Computed values

We ran DFT (LDA) on a sheet of Cd3HgCl5Br3 in Cm (2 layers) (remark: doubtful) and found that its valence band maximum below the vacuum level is 7.67 eV. We ran DFT (LDA) on a 2D form of BaPbSn2F8 in C2/m, No. 12 (2 layers thick) and found that its valence band maximum below the vacuum level is 6.17 eV. We ran DFT-PBE on the (110) surface of rock-salt NaBr in Fm-3m (10.6 Å film) and found that its valence band maximum below the vacuum level is 5.94 eV. We ran DFT-PBEsol on the GeSi2 (11-20) surface in P3m1, No. 156 (5.8 Å thick hydrogen-passivated film) and found that its valence band maximum below the vacuum level is 4.73 eV. We ran DFT-PBEsol on a sheet of WMoS2O2 and found that its valence band maximum below the vacuum level is 5.55 eV. When the BeTe (110) surface in F-43m, No. 216 (11.9 Å thick film) is calculated with DFT-PBE, the valence band maximum below the vacuum level is 5.22 eV. We ran PBE+D3 on the ordered Ge0.5Si0.5O2 (100) surface in Cmmm, No. 65 (9.2 Å thick film) and found that its valence band maximum below the vacuum level is 7.68 eV. We ran DFT-PBEsol on the rhombohedral LaGaO3 (11-20) surface (8.3 Å thick film) and found that its valence band maximum below the vacuum level is 6.25 eV. When the (110) surface of zinc-blende ZnS in F-43m (11.4 Å film) is calculated with DFT-PBEsol, the valence band maximum below the vacuum level is 6.04 eV. In experiments on it, the ionisation energy is 7.5 eV ((110) face, photoemission). When the RbLuOS (11-20) surface in R3m, No. 160 (5.5 Å thick film) is calculated with HSE06@PBE, the valence band maximum below the vacuum level is 4.97 eV. We ran PBE+rVV10L on a sheet of WMoS4 in Cm (2 layers) (remark: doubtful) and found that its valence band maximum below the vacuum level is 5.30 eV. When a 2D form of ordered W0.5Mo0.5S0.5Te1.5 in Pmc2_1, No. 26 (1 ML) is calculated with MS2 (remark: doubtful), the valence band maximum below the vacuum level is 4.78 eV. When a 2D form of ordered GaSe0.5S0.5 is calculated with DFT-HSE06 (remark: doubtful), the valence band maximum below the vacuum level is 6.47 eV. We ran HSE06@PBE on a 2D form of ZnI2O6 in P3, No. 143 (1 ML) (remark: doubtful) and found that its valence band maximum below the vacuum level is 6.27 eV. We ran PBE+D3(BJ) on the ordered Hg0.5Zn0.5S (11-20) surface in R3m, No. 160 (8.1 Å thick film) and found that its valence band maximum below the vacuum level is 5.94 eV. When a 2D form of NbOI2 in C2, No. 5 (1 ML) is calculated with PBE+D3(BJ), the valence band maximum below the vacuum level is 5.24 eV.